| Formula | Symmetry | Method | Result | measured |
|---|---|---|---|---|
| Mg₃Ge | Fm3̄m | r2SCAN, for the best-conducting or the mean polarisation | energy of the lowest plasmon for the best-conducting or the mean polarisation 13.07 eV | - |
| RaSrMg₂Se₄ | Cm | GGA-PBEsol | largest longitudinal piezoelectric stress coefficient 0.34 C/m²; hydrostatic piezoelectric coefficient 6.0 pC/N; largest coupling of a longitudinal thickness vibration 2.0 %; largest transverse coefficient e31,f of a clamped film 0.46 C/m²; largest harvesting figure e31,f²/ε 1.9 GPa | - |
| YRh₃H | Pm3̄m | isotropic Eliashberg theory in r2SCAN | superconducting temperature by isotropic Eliashberg theory 2.2 K | - |
| K3SrB5O10 | P-1 | r2SCAN+rVV10 | theoretical band gap 5.07 eV | - |
| Sn5Sb4Te3 | P3m1 | rev-vdW-DF2 | density 6.61 g/cm³; states at Fermi level 0.49 per eV per atom | - |
| PbI₂ | Pnma | r2SCAN+rVV10 | density 6.61 g/cm³; energy above competing phases 24 meV/atom; cohesive energy 2.71 eV/atom | PbI2 (P-3m1): density = 6.16 g/cm³ (specific gravity), cohesive energy = 139.7 kcal/mol |
| KAlSe2 | I4/mcm | r2SCAN meta-GGA | theoretical least direct gap 3.66 eV | - |
| MgF₂ | P3̄1m | PBEsol, harmonic | lowest optical phonon at Γ (negative if imaginary) by PBEsol 156 cm⁻¹; highest phonon at Γ without the LO shift by PBEsol 459 cm⁻¹; lowest phonon among the waves that double the cell (negative if imaginary) by PBEsol 112 cm⁻¹; most imaginary phonon (negative, or 0 if there is none) by PBEsol 0 cm⁻¹; top of the phonon spectrum by PBEsol 603 cm⁻¹; mean phonon frequency by PBEsol 315 cm⁻¹ | MgF2 (P42/mnm): highest zone-centre phonon = 515 cm⁻¹ (polarized Raman scattering at room temperature) |